Simulation summary

Q: What does GGA-PBEsol give for monoclinic Na2ZnPbSeS3 (Cm, monoclinic)?
A: The V/N is 26.1 Å^3/atom.

Q: What does r²SCAN+D3(BJ)-ATM give for chalcostibite CuSbS2?
A: The V/N is 20.6 Å^3/atom.
In the lab, it shows a volume of 20.69 Å³/atom (diffraction).

Q: What does optB86b-vdW give for tetragonal Ni4CuAl3 (P4/mmm, tetragonal)?
A: The V/N is 11.7 Å^3/atom.

Q: What does GGA-PBEsol give for cubic Mn2CoAl (F-43m, cubic) (uniaxially strained by -1% along [001]) (remark: doubtful)?
A: The V/N is 11.2 Å^3/atom.

Q: What does MACE-MPA-0 (machine-learned potential) give for AlInO2 (I4mm) (+2% uniaxial strain along [110])?
A: The V/N is 15.7 Å^3/atom.

Q: What does LDA give for KCuC2 (P4/mmm)?
A: The V/N is 20.7 Å^3/atom.
In the lab, KCuC2 (P42/mmc) shows a volume of 22.92 Å³/atom (diffraction).

Q: What does GGA-PBEsol give for tetragonal CaC4O4 (I4_1/amd, tetragonal)?
A: The V/N is 13.5 Å^3/atom.

Q: What does HSE give for monoclinic Y6Si3TeS2 (C2/m, monoclinic)?
A: The V/N is 24.3 Å^3/atom.